| compound | space group | case | functional | result | experimental value |
|---|---|---|---|---|---|
| rhombohedral Pb2BiTaO6 | R-3 | - | DFT-PBE | theoretical direct band gap 2.011 eV | - |
| rock-salt ZrC | Fm-3m | at 20 GPa | DFT (LDA) | mean atomic volume 12 A^3/atom | ZrC (Fm-3m) at ambient pressure: volume 12.98 Å³/atom (298 K, diffraction) |
| InGaAl2P4 | R3m | -2% biaxial strain in the (0001) plane | r2SCAN+D4 | theoretical band gap 1.3 eV | - |
| rhombohedral CdGePAs | R3m | - | DFT-PBEsol | ΔHf 0.1 eV/atom | - |
| NbWTe4 | - | sheet | PET-OMAD-S (machine-learned potential) | min. optical phonon freq. at Γ (imag. as negative) 69.51 cm⁻¹ | - |
| monoclinic AgCu2Al3 | P2/m | [100], [010] shear strain component = +2.25% | DFT-r2SCAN | theoretical band gap 0.0 eV | - |
| monoclinic TaPtSe4 | P2/m | - | vdW-DF | density of states within about 0.2 eV of the Fermi energy 0.576 states/eV per atom | - |
| SrCu2Ga | R-3m | -0.5% uniaxial strain along [0001] | DFT-r2SCAN | mean atomic volume 21 A^3/atom | unstrained SrCu2Ga (R-3m): volume 20.96 Å³/atom (diffraction) |